Computed values

Calculations on CeNi3 (space group R-3m) with r2SCAN meta-GGA (remark: the magnetic order is undecided) yield a maximum local magnetic moment of 0.27 μ_B, a J_s of 0.03 T, an absolute value of the spin polarization at E_F of 26 % and a FM stabilisation energy against the most favourable competing order of 1 meV per magnetic atom. Calculations on SrCu2(BO3)2 (space group I4/mcm) with r2SCAN meta-GGA yield a maximum local magnetic moment of 0.65 μ_B, a J_s of 0.00 T and a FM stabilisation energy against the most favourable competing order of -18 meV per magnetic atom. Calculations on TaPtSn (space group F-43m) with r2SCAN meta-GGA yield a maximum local magnetic moment of 0.53 μ_B, a J_s of 0.16 T, an absolute value of the spin polarization at E_F of 73 % and a FM stabilisation energy against the most favourable competing order of 35.9 meV per magnetic atom. Measurements on PrScGe (I4/mmm) find a saturation moment per atom of 0.7833 μB (polycrystal, 2 K, magnetization). Calculations on PrScGe (space group I4/mmm) with r2SCAN meta-GGA (remark: 4f moments left out) yield a maximum local magnetic moment of 0.26 μ_B, a J_s of 0.15 T and an absolute value of the spin polarization at E_F of 52 %. With r2SCAN meta-GGA, we obtain for ZrNb (space group Pm-3m) a maximum local magnetic moment of 0.95 μ_B, a J_s of 0.00 T, an absolute value of the spin polarization at E_F of 0.0 % and a FM stabilisation energy against the most favourable competing order of -20 meV per magnetic atom. With r2SCAN meta-GGA, we obtain for Ba₂CaBiO₆ (space group R-3) a maximum local magnetic moment of 0.16 μ_B, a J_s of 0.07 T, an absolute value of the spin polarization at E_F of 100 % and a FM stabilisation energy against the most favourable competing order of 10 meV per magnetic atom. Calculations on HfAu₂ (space group I4/mmm) with r2SCAN meta-GGA (remark: the magnetic order is undecided) yield a maximum local magnetic moment of 0.09 μ_B, a J_s of 0.04 T, an absolute value of the spin polarization at E_F of 27 % and a FM stabilisation energy against the most favourable competing order of 4 meV per magnetic atom. With r2SCAN+U, we obtain for Sr₂MnSbO₆ (space group I4/m) a maximum local magnetic moment of 3.34 μ_B, a J_s of 0.37 T and a FM stabilisation energy against the most favourable competing order of 8 meV per magnetic atom. With r2SCAN meta-GGA, we obtain for Ru2VSb (space group Fm-3m) a maximum local magnetic moment of 1.89 μ_B, a J_s of 0.00 T and a FM stabilisation energy against the most favourable competing order of -36 meV per magnetic atom. With r2SCAN meta-GGA, we obtain for PbNbS₂ (space group P3m1) a maximum local magnetic moment of 0.12 μ_B, a J_s of 0.01 T, an absolute value of the spin polarization at E_F of 10 % and a FM stabilisation energy against the most favourable competing order of 2 meV per magnetic atom. With r2SCAN meta-GGA, we obtain for UAu₄Cd₂ (space group I4/mmm) a maximum local magnetic moment of 2.62 μ_B, a J_s of 0.00 T, an absolute value of the spin polarization at E_F of 0.0 % and a FM stabilisation energy against the most favourable competing order of -10 meV per magnetic atom. Calculations on half-Heusler VNiSb with r2SCAN meta-GGA yield a maximum local magnetic moment of 1.91 μ_B, a J_s of 0.46 T, an absolute value of the spin polarization at E_F of 100 % and a FM stabilisation energy against the most favourable competing order of 41 meV per magnetic atom.